{"compound": "C10H12N2O4", "space_group": "P-1, no. 2", "method": "r2SCAN+D3(BJ)", "volume [Å³ per atom]": 8.5, "expt.": "volume = 9.23 Å³/atom (294 K, diffraction)"}
{"compound": "baddeleyite-type O2Ti", "space_group": "P21/c, no. 14", "method": "hybrid DFT (HSE06)", "elastic Debye temperature [K]": 722.1, "expt.": "O2Ti (rutile, P42/mnm): Debye temperature = 784.4 K (298 K, from elastic constants, Hill average of single-crystal elastic constants, ultrasonic pulse)"}